| Formula | Space group | System | Theory | Remark | Result | experiment |
|---|---|---|---|---|---|---|
| Ti8N3O | C2/m, #12 | - | r²SCAN | - | a 9.542 Å; b-axis lattice constant 5.967 Å; unit-cell edge length c 7.029 Å | - |
| Nb2IrSi2 | C2/m, #12 | - | r²SCAN | - | a 10.04 Å; b-axis lattice constant 3.792 Å; unit-cell edge length c 9.167 Å | - |
| 2H-copper aluminum dioxide | - | sodium dopant on a copper site, doped with 25% sodium | HSE | - | a 2.851 Å; unit-cell edge length c 11.20 Å; mean dopant–neighbour distance over the 2 closest atoms 2.381 Å; atomic volume change ΔΩ/Ω0 -1.041 % | - |
| ordered NbW2.5Mo2.5 | C2/m, #12 | rhenium dopant on a tungsten site (next to 3 Mo, 2 Nb and 3 W), doped with 6.67% rhenium | r²SCAN | - | a 9.550 Å; b-axis lattice constant 4.492 Å; unit-cell edge length c 9.526 Å; mean dopant–neighbour distance over the 8 closest atoms 2.741 Å; atomic volume change ΔΩ/Ω0 -0.165 % | - |
| Pd3Te2 | Cmcm | Pt substituting for Pd (9-fold site), 16.7% Pt | r²SCAN | - | a 3.906 Å; b-axis lattice constant 12.72 Å; unit-cell edge length c 7.992 Å; mean dopant–neighbour distance over the 9 closest atoms 2.854 Å; atomic volume change ΔΩ/Ω0 0.105 % | - |
| ferroelectric lithium metaniobate | - | silicon dopant on a lithium site, doped with 12.5% silicon | r²SCAN | - | a 5.116 Å; unit-cell edge length c 13.92 Å; mean dopant–neighbour distance over the 6 closest atoms 1.813 Å; atomic volume change ΔΩ/Ω0 -0.594 % | - |
| ThCd2 | P6/mmm | - | r²SCAN | - | a 5.062 Å; unit-cell edge length c 3.437 Å; ρ_calc 9.946 g/cc; average nearest-neighbor distance 3.079 Å; minimum interatomic distance 2.923 Å | a = 5.005, c = 3.514 Å (AlB2 type) |
| BaLaZn4 | P6/mmm | Ca substituting for Ba, 25% Ca | r²SCAN | - | a 4.684 Å; unit-cell edge length c 7.777 Å; mean dopant–neighbour distance over the 14 closest atoms 3.556 Å; atomic volume change ΔΩ/Ω0 -3.188 % | - |
| Re3SnS4Te4 | R3m, #160 | - | r²SCAN | - | a 7.082 Å; unit-cell edge length c 20.71 Å | - |
| AcOH | F-43m | N substituting for O, 1 in 8 | r²SCAN | - | a 5.909 Å; mean dopant–neighbour distance over the 4 closest atoms 2.576 Å; atomic volume change ΔΩ/Ω0 0.411 % | - |
| inverse Heusler Mn2CoGe | - | magnesium dopant on a manganese site (next to 4 Ge and 4 Mn), sublattice concentration 1/16 | GGA-PBEsol | doubtful | a 5.684 Å; mean dopant–neighbour distance over the 8 closest atoms 2.539 Å; atomic volume change ΔΩ/Ω0 1.965 % | - |
| Ag4Cu | Pmmm, #47 | - | r²SCAN | - | a 2.835 Å; b-axis lattice constant 3.910 Å; unit-cell edge length c 14.60 Å; ρ_calc 10.16 g/cc; average nearest-neighbor distance 2.767 Å; minimum interatomic distance 2.659 Å | - |
| PNF2 | Cmc2_1, #36 | antimony dopant on a phosphorus site, sublattice concentration 1/8 | HSE06+D3 | doubtful: two programs disagree under rVV10 | a 8.629 Å; b-axis lattice constant 5.381 Å | - |
| AuCuIn2Te4 | I-42m, #121 | mercury dopant on a gold site, sublattice concentration 1/5 | r²SCAN | - | a 6.388 Å; unit-cell edge length c 12.64 Å; mean dopant–neighbour distance over the 4 closest atoms 2.859 Å; atomic volume change ΔΩ/Ω0 1.322 % | - |
| cubic titanium(IV) carbide | - | - | r²SCAN | - | a 4.328 Å | a = 4.32 Å |
| Mg5YAg6 | P2/m | - | r²SCAN | - | a 4.798 Å; b-axis lattice constant 6.717 Å; unit-cell edge length c 7.524 Å; β (conventional cell) 108.2 ° | - |